{"formula": "ZnTe, doped with 10^19 cm⁻³ Li, grown at 900 °C with anion share 1", "xc": "HSE (33% exact exchange) defect energies in mass action", "common logarithm of the number of holes per cubic centimeter": 18.98}
{"formula": "SrSnS2", "sg": "P21/c, no. 14", "xc": "hybrid DFT (HSE06)", "calculated E_g [eV]": 1.9}
{"formula": "Sn17BSe35F", "sg": "Cm, no. 8", "xc": "r2SCAN+rVV10", "formation enthalpy [eV atom⁻¹]": -0.5}
{"formula": "Ru: the Ru(0001) surface with 3 N and 3 H added, and 1 Ru removed, structure 2b33dc", "xc": "DFT (r2SCAN)", "net change in energy since the start [eV]": -0.99}
{"formula": "LaThPbSb", "sg": "P4/nmm, no. 129", "xc": "DFT (r2SCAN)", "formation enthalpy [eV atom⁻¹]": -1.0}
{"formula": "Ir3Ga2Ge5", "sg": "I4/mmm", "xc": "DFT (r2SCAN)", "formation enthalpy [eV atom⁻¹]": -0.4}
{"formula": "antiperovskite MgNi3C", "case": "compare: mixture", "xc": "DFT-LDA", "V_LDA [Å³ per atom]": 10.40, "E_f (LDA) [eV atom⁻¹]": -0.193, "maximum local magnetic moment (LDA) [μ_B]": 0.00}
{"formula": "Ti4N5", "sg": "C2/m, no. 12", "xc": "DFT (r2SCAN)", "mass density [g/cm³]": 4.67, "crystal binding energy relative to isolated atoms [eV atom⁻¹]": 6.48, "density of states at the Fermi energy [per eV per atom]": 0.215}
{"formula": "LiBr·H2O", "sg": "Cmcm, no. 63", "xc": "DFT (r2SCAN)", "ion-clamped dielectric constant (r²SCAN)": 2.80}
{"formula": "ThAuSi", "sg": "P-6m2", "case": "(11-22) surface", "xc": "DFT (r2SCAN)", "electron work function [eV]": 3.5}
{"formula": "FeNiSi", "sg": "Pnma, no. 62", "case": "(210) surface", "xc": "RPBE", "adsorption energy of atomic hydrogen at the GGA-RPBE level [eV]": -0.50, "RPBE E_ad(CH3) [eV]": 0.75, "RPBE-calculated ΔE_ads(H) − ΔE_ads(CH3) [eV]": -1.26}
{"formula": "gamma-GaSe", "sg": "R3m", "xc": "HSE06+D3", "formation enthalpy [eV atom⁻¹]": -0.7, "experiment": "GaSe (P-6m2): formation enthalpy = -0.824 eV/atom (298 K)"}
{"formula": "AlHF2", "sg": "P-1, no. 2", "xc": "DFT (r2SCAN)", "formation enthalpy [eV atom⁻¹]": -2.6}
{"formula": "monoclinic Ba2BiSbO6", "xc": "DFT (r2SCAN)", "volume per atom [Å³ per atom]": 16, "experiment": "volume = 15.54 Å³/atom (diffraction)"}
{"formula": "SrNi2B2", "sg": "I4/mmm, no. 139", "case": "(001) surface, another termination, nonmagnetic calculation", "xc": "DFT (r2SCAN)", "surface energy per unit area [J m⁻²]": 1.4}
{"formula": "BeAlB", "sg": "F-43m", "case": "(110) surface", "xc": "RPBE", "adsorption energy of atomic chlorine at the GGA-RPBE level [eV]": -1.71}
{"formula": "LaIrSi", "sg": "P213, no. 198", "case": "(210) surface", "xc": "DFT (r2SCAN)", "surface energy per unit area [J m⁻²]": 1.4}
{"formula": "Ca in a 250 nm Ga18In18N36 layer doped at 1 × 10¹⁸ cm⁻³", "xc": "drift-diffusion with HSE06 capture coefficients and PBE+U band edges corrected to HSE06", "open circuit voltage (Voc) [V]": 1.21}
{"formula": "Ac2IF5", "sg": "P-3m1, no. 164", "xc": "DFT (r2SCAN)", "shear modulus G [GPa]": 16, "modulus of elasticity in tension [GPa]": 41}
{"formula": "calcium bromide chloride", "sg": "P4/nmm, no. 129", "xc": "DFT (r2SCAN)", "net spin moment [μB/atom]": 0.0}
{"formula": "CuIrO2", "sg": "P63/mmc", "xc": "DFT (r2SCAN)", "mass density [g/cm³]": 9.78, "E_hull (compound itself excluded from the hull) [meV atom⁻¹]": 179, "crystal binding energy relative to isolated atoms [eV atom⁻¹]": 4.74}
{"formula": "LaPd2Ge", "sg": "Pnma, no. 62", "xc": "r2SCAN+rVV10", "net spin moment [μB/atom]": 0.0}
{"formula": "Pb2CdI6", "sg": "P-31m, no. 162", "case": "(11-22) surface", "xc": "r2SCAN+rVV10", "surface energy per unit area [J m⁻²]": 0.2}
{"formula": "Tl-doped Cu (dilute limit, 245 °C)", "xc": "DFT (PBEsol)", "solute–vacancy binding energy [eV]": 0.407, "relaxation volume of the solute [Å^3]": 11.5}